Experiment gives Ge (diamond, Fd-3m) a bulk modulus of 75 GPa (300 K). With AM05, we obtain for hexagonal-diamond Ge (space group P63/mmc) a K_0 of 65 GPa. With PBEsol, we obtain for Mg4OsN4 (space group P-43m) (remark: doubtful) a N(E) within ~0.2 eV of E_F of 0.584 states/eV per atom. Experiment gives LaTiO3 (Pnma) a volume of 12.52 Å³/atom (diffraction). Calculations on orthorhombic LaTiO3 with LDA yield an atomic volume of 12 Å3/atom. With r2SCAN+D3(BJ), we obtain for ZnSnN2 (space group P-6m2) (remark: doubtful) a N(E) within ~0.2 eV of E_F of 0.230 states/eV per atom. Calculations on CsKBrI (space group #99) (-1% biaxial strain in the (100) plane) with PET-OMAD-S (machine-learned potential) yield an atomic volume of 46 Å3/atom. With PET-OMat-S (machine-learned potential), we obtain for HfW2TiO8 (space group Pm) (remark: doubtful: it relaxed to a cell whose proportions differ from the given one's by over 8%) a lowest ω_opt(Γ) (< 0 if imaginary) of -246.3 cm-1. Calculations on NiPdSi2 (space group #4) (at 4 GPa) with PBEsol yield an atomic volume of 12 Å3/atom. Calculations on FeCo2WO6 (space group #1) with PBE+U yield a cell parameter a of 5.160 Å, a b of 5.206 Å and a unit-cell edge length c of 5.562 Å. Calculations on a 2D form of Ga4SeS3 with LDA (remark: doubtful) yield an orientationally averaged effective hole mass (harmonic average) of 3.685 m_e. With LDA, we obtain for Sn2BiTaO6 (space group #225) (remark: doubtful: it includes the strain energy of another functional's geometry) a ΔH_f of -1.8 eV per atom. With r²SCAN, we obtain for Cs2CuAlI6 (space group Fm-3m) an atomic volume of 37 Å3/atom. Calculations on RuNi2Ge6 (space group #164) with PET-OMat-S (machine-learned potential) yield a lowest ω_opt(Γ) (< 0 if imaginary) of 53.76 cm-1. With PBE, we obtain for K2TaNbO6 (space group #160) (+3% biaxial strain in the (0001) plane) an atomic volume of 14 Å3/atom. With PBEsol, we obtain for B2 RuAl (space group Pm-3m) (+2.4% uniaxial strain along [110]) (remark: without LO-TO splitting) a top zone-centre optical mode of 334 cm-1. With r²SCAN, we obtain for Ba3SrMo4O16 (space group #1) (+1.5% biaxial strain in the (010) plane, other dimensions held) (remark: doubtful) an orientationally averaged effective hole mass (harmonic average) of 3.492 m_e. Calculations on TiCu (space group #166) with LDA+SOC yield a N(E) within ~0.2 eV of E_F of 1.223 states/eV per atom. Calculations on cubic perovskite CsCaCl3 (space group #221) with PBEsol (remark: without LO-TO splitting) yield a top zone-centre optical mode of 267 cm-1. Calculations on TiVC2 (space group #166) (-1% biaxial strain in the (11-20) plane) with PBE yield a N(E) within ~0.2 eV of E_F of 0.412 states/eV per atom, a mean magnitude of the group velocity on the Fermi surface of 4.103 10⁵ m/s, an E_strained − E_unstrained of 3.734 meV/atom and a mean biaxial stress (tension positive) of -6.295 GPa. With PBE, we obtain for Li7VAs4 (space group C2/c) a computed energy band gap of 0.9 eV. With r²SCAN, we obtain for ZrTiSi4 (space group Amm2) (+1% uniaxial strain along [010]) (remark: doubtful: it includes the strain energy of another functional's geometry) an E_strained − E_unstrained of 2.049 meV/atom. As measured, NbSe2 (P63/mmc) has a density of 6.3 g/cm³. With PBE+D3(BJ), we obtain for NbSe2 (space group #166) a theoretical density of 6.515 g/cm3, an average distance from each atom to its closest neighbor of 2.597 Å, a cell parameter a of 3.416 Å, a unit-cell edge length c of 18.98 Å and a Se-site bond length averaged over the 3 nearest neighbours of 2.597 Å. Calculations on AlBNSb (space group P3m1) with LDA (remark: doubtful: it includes the strain energy of another functional's geometry) yield a ΔH_f of 0.1 eV per atom. Calculations on HfZrO4 (space group #65) with PET-MAD-S 1.6 (machine-learned potential) yield an atomic volume of 13 Å3/atom. Calculations on Pb2ZrHfO6 (space group Amm2) with PBE yield a computed energy band gap of 2.7 eV.